First-principles data

Q: What does DFT-r2SCAN give for Mg$_2$PbS$_3$ in P-3m1, trigonal ((0001) biaxial strain, ε = +1%)?
A: The average volume per atom is 21 Å³/atom.

Q: What does BLYP give for Zn$_7$P in Fm-3m, cubic (at the lattice parameters of Cu$_7$P)?
A: The density of states within about 0.2 eV of the Fermi energy is 0.282 states/eV per atom.

Task: estimate the DFT-r2SCAN result for Ir5Co3 in P4/mmm.
Answer: calculated density 18.09 g/cm³, average nearest-neighbor distance ⟨d$_{NN}$⟩ 2.603 Å, lattice parameter along the a axis 2.681 Å, lattice parameter c 14.54 Å and mean bond length between the Co site and its 12 nearest neighbours 2.629 Å

Task: estimate the PBE0-1/3+SOC result for BaRaPb2F8 in P4/mmm.
Answer: compression modulus 65 GPa

Task: estimate the DFT-PBEsol result for ordered Mg$_{0.5}$Hg$_{0.5}$Se in C2/m, monoclinic.
Answer: average volume per atom 24 Å³/atom

Q: What does SOGGA give for Pt$_6$In$_2$N in Fm-3m, cubic?
A: The ΔE$_f$ is 0.0 eV/atom.

Q: What does r2SCAN+rVV10 give for MnV$_3$Se$_8$ in P-3m1, trigonal?
A: The magnetic moment is 0.5 Bohr magnetons per atom.

Q: What does DFT-r2SCAN give for MgHfPtZn in F-43m (+1.5% biaxial strain in the (001) plane)?
A: The density of states within about 0.2 eV of the Fermi energy is 0.426 states/eV per atom, the mean magnitude of the group velocity on the Fermi surface is 4.501 10⁵ m/s, the strain energy E$_s$ is 2.568 meV per atom and the half-trace of the in-plane stress tensor (compression negative) is 1.785 GPa.

Task: estimate the BLYP result for Ca$_2$S$_5$O in C2, monoclinic (remark: doubtful: it includes the strain energy of another functional's geometry).
Answer: excess enthalpy over a mechanical mixture of Aea2 CaO$_3$ and Aea2 CaS$_3$ 44.39 meV per atom

Q: What does DFT-PBEsol give for YRh$_2$NiB in P4/mmm, tetragonal (under uniaxial strain of +2% in the [100] direction)?
A: The lowest ω$_{opt}$(Γ) (< 0 if imaginary) is 72.86 1/cm.

Q: What does DFT-PBEsol give for wakefieldite (yttrium vanadate) (under an applied pressure of 3 GPa)?
A: The average volume per atom is 13 Å³/atom.
Experiment gives YVO4 (I41/amd) at ambient pressure a volume of 13.28 Å³/atom (diffraction).

Q: What does rVV10 give for AlB2-type hafnium diboride (under uniaxial strain of +2% in the [1-100] direction) (remark: without LO-TO splitting)?
A: The ω$_{max}$(Γ) is 790 1/cm.

Q: What does DFT-r2SCAN give for ordered In$_{0.5}$Ga$_{0.5}$Se in Pmn2$_1$, orthorhombic (remark: doubtful: it relaxed to a cell whose proportions differ from the given one's by over 8%)?
A: The average volume per atom is 26 Å³/atom.

Q: What does HSE06+BSE give for wurtzite BeTe in P63mc (+1.2% biaxial strain in the (0001) plane)?
A: The refractive index at 589 nm including excitonic effects is 2.956.
Measurements on unstrained BeTe (F-43m) find a refractive index of 2.65 (at 589 nm).

Q: What does DFT (LDA) give for Ti$_3$Sb in Pm-3m, cubic?
A: The average volume per atom is 17 Å³/atom.
In experiments on Ti3Sb (Pm-3n), the volume is 17.76 Å³/atom (diffraction).

Task: estimate the SCAN result for Fe$_3$PdO in Pm-3m, cubic.
Answer: density of states within about 0.2 eV of the Fermi energy 0.777 states/eV per atom, spin polarization near the Fermi level -67.18 % and maximum local spin moment 2.881 μ_B

Task: estimate the PET-MAD-S 1.6 (machine-learned potential) result for MoSiGe in P3$_2$12, trigonal ((0001) biaxial strain, ε = +1.5%).
Answer: lowest ω$_{opt}$(Γ) (< 0 if imaginary) 141.4 1/cm

Q: What does DFT-r2SCAN give for ordered Ge$_{2.5}$Si$_{0.5}$N$_4$ in F-43m, cubic?
A: The average volume per atom is 10 Å³/atom.

Q: What does DFT-PBEsol give for Zr$_2$CB in Pmma, orthorhombic?
A: The Debye temperature derived from elastic moduli is 601.6 K.

Q: What does DFT-PBEsol give for BaCuInSi$_2$ in I-4m2, tetragonal (at the lattice parameters of BaCuAlSi$_2$)?
A: The computed band gap is 0.0 eV.

Q: What does DFT-PBEsol give for CaBeGe in F-43m, cubic?
A: The ΔE$_f$ is -0.1 eV/atom.

Task: estimate the SCAN result for ScIn$_2$Al in P4/mmm, tetragonal.
Answer: density of states within about 0.2 eV of the Fermi energy 0.440 states/eV per atom

Task: estimate the DFT-PBEsol result for Cs2CaMgAs2 in P-4m2.
Answer: effective mass of electrons 0.19 mₑ

Q: What does DFT-PBEsol give for Ta5V in Cmmm (+2.25% biaxial strain in the (010) plane)?
A: The average volume per atom is 17 Å³/atom.

Task: estimate the DFT-PBEsol result for Zn₄KSb₃ in P4/mmm.
Answer: compression modulus 28 GPa

Q: What does DFT-PBEsol give for ordered Mg$_{0.4}$Zn$_{0.6}$Te in I4/mmm, tetragonal?
A: The density of states within about 0.2 eV of the Fermi energy is 0.363 states/eV per atom.

Q: What does PET-OMAD-S (machine-learned potential) give for Al2PSb in Cm (on the lattice of Ga2PSb)?
A: The lowest ω$_{opt}$(Γ) (< 0 if imaginary) is 50.88 1/cm.

Q: What does HSEsol give for TiGe$_2$ (titanium digermanide) in I4/mmm, tetragonal?
A: The computed band gap is 0.0 eV.
Experiment gives TiGe2 (Fddd) a band gap of 0 eV (metallic, no gap).

Q: What does M05 give for orthorhombic magnesium silicon nitride (under uniaxial strain of -2.4% in the [100] direction)?
A: The computed band gap is 7.0 eV.
In experiments on unstrained MgSiN2 (Pna21), the band gap is 5.6 eV (X-ray emission and absorption).

Task: estimate the SOGGA11 result for scheelite-type barium molybdate(VI) (uniaxial [100] strain of +2.4%, laterally clamped).
Answer: relative permittivity ε$_r$ (electronic contribution, averaged over directions) 3.223 and orientationally averaged refractive index in the long-wavelength limit 1.795

Task: estimate the MACE-MPA-0 (machine-learned potential) result for Cu$_2$GaScS$_4$ in I-42m, tetragonal.
Answer: lowest ω$_{opt}$(Γ) (< 0 if imaginary) 66.20 1/cm

Q: What does DFT-r2SCAN give for ScNiGa in P6$_3$/mmc, hexagonal?
A: The ΔE$_f$ is -0.7 eV/atom.